DFT results

hybrid DFT (HSE06) gives chalcopyrite silver selenogallate a volume per atom of 25.1 Å³/atom. Experiment gives AgGaSe2 (I-42d) a volume of 24.26 Å³/atom (diffraction). hybrid DFT (HSE06) gives Au substituting for Ir in CaIr4Zn8 [I4/mmm] (6.25% Au) a DOS within ~0.4 eV of EF of 0.275 states/eV per atom. HSE06+D3 predicts that a two-dimensional (2D) nanosheet of Mg2SeI2 [#166] (1-layer slab) has an avg. NN distance rNN of 2.817 Å, an out-of-plane distance between the outermost atoms of 6.499 Å and a lattice parameter a of 4.005 Å. GW (G₀W₀@r2SCAN) gives Bi substituting for Ge in Ga2Ge2O7 [P21/c] (1 in 8) (remark: doubtful) a computed width of the largest electronic gap close to EF of 2.036 eV. WC predicts that Nb3AsS6 [#11] has a DOS within ~0.4 eV of EF of 0.468 states/eV per atom. DFT (r2SCAN) predicts that the neutral H interstitial in vanadium disilicide (VSi2) [#139] (simulation box of 27 atoms) has a DOS within ~0.4 eV of EF of 0.373 states/eV per atom. hybrid DFT (HSE06) predicts that ZnMg2CaN [#123] has a K0 of 63 GPa. r2SCAN+rVV10 predicts that a neutral Cu monovacancy in CuPd [#166] (simulation box of 32 atoms) has a DOS within ~0.4 eV of EF of 0.544 states/eV per atom.